Computed values

Calculations on R8 germanium with GFN1-xTB (tight binding) yield a volume of 22.4 Å³/atom. In experiments on Ge (Fd-3m), the volume is 22.63 Å³/atom (298 K, diffraction).
Calculations on rhombohedral ordered In1.5Al0.5S3 [#146] with GGA-PBEsol yield a volume of 20.6 Å³/atom.